Q: What does DFT (r2SCAN) give for rhombohedral Hf₁₁Ge₂N₁₀ in R3̄m, rhombohedral?
A: The theoretical band gap is 0.0 eV.

Task: estimate the DFT (r2SCAN) result for rhombohedral Ti₃WN₅ in R3m, rhombohedral.
Answer: theoretical band gap 0.0 eV

Q: What does DFT (r2SCAN) give for tetragonal K₂SrTa₂O₇ in I4/mmm, tetragonal?
A: The theoretical band gap is 2.6 eV.
In the lab, it shows an optical gap of 3.8 eV (roughly, at an unstated temperature, by diffuse reflectance, on a powder).

Task: estimate the r²SCAN+rVV10 result for hexagonal Pt₃SnBi₂ in P6₃/mmc, hexagonal.
Answer: theoretical band gap 0.0 eV

Task: estimate the QSGW result for α-PbO in P4/nmm.
Answer: theoretical band gap 2.8 eV
Measurements on PbO (P4/nmm) find a band gap of 1.9 eV (tetragonal alpha-PbO, optical measurement).

Task: estimate the hybrid DFT (HSE06) result for monoclinic Na₂BiSbSe₄ in P2/m, monoclinic.
Answer: theoretical band gap 1.3 eV

Task: estimate the r²SCAN+rVV10 result for monoclinic La₃SiTe₂ in C2/c, monoclinic.
Answer: theoretical band gap 0.0 eV

Q: What does an optimally tuned hybrid with spin-orbit coupling give for CdSc₂S₄ thiospinel?
A: The theoretical band gap is 2.4 eV.
As measured, it has a band gap of 2.3 eV (spinel).

Task: estimate the hybrid DFT (HSE06) result for orthorhombic Y₂Al₂₅N₂₇ in Imm2, orthorhombic.
Answer: theoretical band gap 3.9 eV

Q: What does DFT (r2SCAN) give for tetragonal TaMn₂Al₅ in I4/mmm, tetragonal?
A: The theoretical band gap is 0.0 eV.

Q: What does DD-r²SCANH give for monoclinic BeAl₂Si₃₄C₃₆ in Cm, monoclinic?
A: The theoretical band gap is 3.2 eV.

Task: estimate the DD-r²SCANH with spin-orbit coupling result for hexagonal NaMo₃Se₃ in P6₃/m, hexagonal.
Answer: theoretical band gap 0.2 eV